DFT results

Formula  Symmetry  System  Theory  Result  experiment
hexagonal Zn2Pt4YCa  P-6m2  -  GGA-PBEsol  lowest optical phonon at the zone centre (negative if imaginary) 53.31 cm⁻¹; resistivity from phonons at 300 K (in the basal plane) 17.00 μΩ cm; resistivity from phonons at 300 K (along c) 45.57 μΩ cm; electron-phonon coupling constant λ 0.383; electrons' mean free path at 300 K 7.417 nm  -
tetragonal AlCu2  I4/mmm  -  optB88-vdW  lowest optical phonon at the zone centre (negative if imaginary) 169.1 cm⁻¹  -
trigonal ordered Cs0.5Rb1.5KAs  P3m1  at 3 GPa  GGA-PBEsol  lowest optical phonon at the zone centre (negative if imaginary) 41.86 cm⁻¹  -
monoclinic ordered MgAl1.5In0.5O4  Cm  on the lattice of Mg2Al3GaO8  GGA-PBEsol  lowest optical phonon at the zone centre (negative if imaginary) 58.23 cm⁻¹; mean electronic relative permittivity 3.611; long-wavelength refractive index (mean over directions) 1.900  -
tetragonal AlTlS2  I4/mcm  -  AM05  lowest optical phonon at the zone centre (negative if imaginary) -48.69 cm⁻¹  -
MgCdSn2O6  R3  -  MACE-MPA-0 (machine-learned potential)  lowest optical phonon at the zone centre (negative if imaginary) 102.9 cm⁻¹  -
rhombohedral Y2NiGeO6  R-3  -  PET-OMat-S (machine-learned potential)  lowest optical phonon at the zone centre (negative if imaginary) 93.15 cm⁻¹  -
tetragonal KLiSSe4  I-4  -  r²SCAN  lowest optical phonon at the zone centre (negative if imaginary) -30.65 cm⁻¹  -
rhombohedral AgIO3  R3m  -  r²SCAN+D4  lowest optical phonon at the zone centre (negative if imaginary) -87.20 cm⁻¹; mean electronic relative permittivity 4.242; long-wavelength refractive index (mean over directions) 2.060; birefringence (extraordinary less ordinary index) -0.164  -
triclinic GaCl3  P-1  -  DFT-LDA  lowest optical phonon at the zone centre (negative if imaginary) 22.87 cm⁻¹  -
rhombohedral CuGePO  R3m  -  GGA-PBEsol  lowest optical phonon at the zone centre (negative if imaginary) 37.81 cm⁻¹  -
trigonal ordered Sc0.25Ga0.25Al0.5N  P3m1  +1% uniaxial strain along [0001]  GGA-PBEsol  lowest optical phonon at the zone centre (negative if imaginary) 109.5 cm⁻¹; mean lattice thermal conductivity at 300 K 68.73 W/(m K); lattice thermal conductivity across the c axis at 300 K 87.58 W/(m K); lattice thermal conductivity along the c axis at 300 K 31.05 W/(m K); mean lattice thermal conductivity at 300 K with a single isotope of each element 70.22 W/(m K)  -
rhombohedral HgNa2Rb2As2  R-3m  -  GGA-PBEsol  lowest optical phonon at the zone centre (negative if imaginary) 31.11 cm⁻¹  -
orthorhombic SnAl5  Cmmm  -  PET-OMAD-S (machine-learned potential)  lowest optical phonon at the zone centre (negative if imaginary) 37.29 cm⁻¹  -
tetragonal SnHgCu2S4  I-42m  +2% uniaxial strain along [110], other dimensions held  r²SCAN  lowest optical phonon at the zone centre (negative if imaginary) 44.11 cm⁻¹  -
tetragonal RuVNb  I4mm  -  HSE  lowest optical phonon at the zone centre (negative if imaginary) 165.2 cm⁻¹  -
tetragonal ordered CdS0.25Se0.25Te0.5  I-42m  -  GGA-PBEsol  lowest optical phonon at the zone centre (negative if imaginary) 38.74 cm⁻¹; mean lattice thermal conductivity at 300 K 4.011 W/(m K); lattice thermal conductivity across the c axis at 300 K 4.257 W/(m K); lattice thermal conductivity along the c axis at 300 K 3.520 W/(m K); mean lattice thermal conductivity at 300 K with a single isotope of each element 4.059 W/(m K)  -
trigonal Sn2GeS3Se3  P3m1  -  r²SCAN+D3(BJ)-ATM  lowest optical phonon at the zone centre (negative if imaginary) 18.38 cm⁻¹  -
tetragonal In2BP3  I-4m2  -  rev-vdW-DF2  lowest optical phonon at the zone centre (negative if imaginary) 49.58 cm⁻¹  -
monoclinic Zn3Mg3S2Se4  Cm  +1% uniaxial strain along [010]  r²SCAN  lowest optical phonon at the zone centre (negative if imaginary) 54.72 cm⁻¹  -
Ti3Mn2Fe  P4/mmm  -3% biaxial strain in the (001) plane  GGA-PBEsol  lowest optical phonon at the zone centre (negative if imaginary) 114.4 cm⁻¹  -
monoclinic K4H2ClBr  P2/m  -  PET-OMat-S (machine-learned potential)  lowest optical phonon at the zone centre (negative if imaginary) 54.94 cm⁻¹  -
orthorhombic ScGeSe3  Cmc2_1  -  rVV10  lowest optical phonon at the zone centre (negative if imaginary) 28.96 cm⁻¹  -
CaLaIrNi  Amm2  -  PET-OMat-S (machine-learned potential)  lowest optical phonon at the zone centre (negative if imaginary) 80.12 cm⁻¹  -
L21 AlCo2Ti  -  +1.2% biaxial strain in the (001) plane  r²SCAN  lowest optical phonon at the zone centre (negative if imaginary) 226.7 cm⁻¹  -
ThCr2Si2-type Rh2SrAs2  -  -  rev-vdW-DF2  lowest optical phonon at the zone centre (negative if imaginary) 97.07 cm⁻¹  -
zinc-blende CdTe  F-43m  +1% uniaxial strain along [001]  r²SCAN  lowest optical phonon at the zone centre (negative if imaginary) 136.3 cm⁻¹; mean lattice thermal conductivity at 300 K 6.929 W/(m K); lattice thermal conductivity across the c axis at 300 K 6.883 W/(m K); lattice thermal conductivity along the c axis at 300 K 7.023 W/(m K); mean lattice thermal conductivity at 300 K with a single isotope of each element 7.088 W/(m K)  unstrained CdTe (F-43m): thermal conductivity = 7.5 W/(m K) (300 K), thermal conductivity = 6.3 W/(m K); unstrained CdTe (zincblende, F-43m): thermal conductivity = 0.06 W/(cm K)
open-framework Si (Si24)  Cmcm  -  GFN1-xTB (tight binding)  lowest optical phonon at the zone centre (negative if imaginary) 46.53 cm⁻¹  -
monoclinic ordered YInSe2.5S0.5  Cm  -3% uniaxial strain along [001]  PET-OMat-S+D3(BJ) (machine-learned potential)  lowest optical phonon at the zone centre (negative if imaginary) 24.80 cm⁻¹  -
L12 Rh3Ta  Pm-3m  -1.2% uniaxial strain along [001]  PET-OMAD-S (machine-learned potential)  lowest optical phonon at the zone centre (negative if imaginary) 133.8 cm⁻¹  -
trigonal Sr3SSe2  P-3m1  +1% uniaxial strain along [1-100]  HSE  lowest optical phonon at the zone centre (negative if imaginary) 76.88 cm⁻¹  -
orthorhombic ordered In0.2Al0.8Sb  Imm2  +1.5% biaxial strain in the (001) plane  r²SCAN  lowest optical phonon at the zone centre (negative if imaginary) 46.90 cm⁻¹; mean electronic relative permittivity 11.08; long-wavelength refractive index (mean over directions) 3.328  -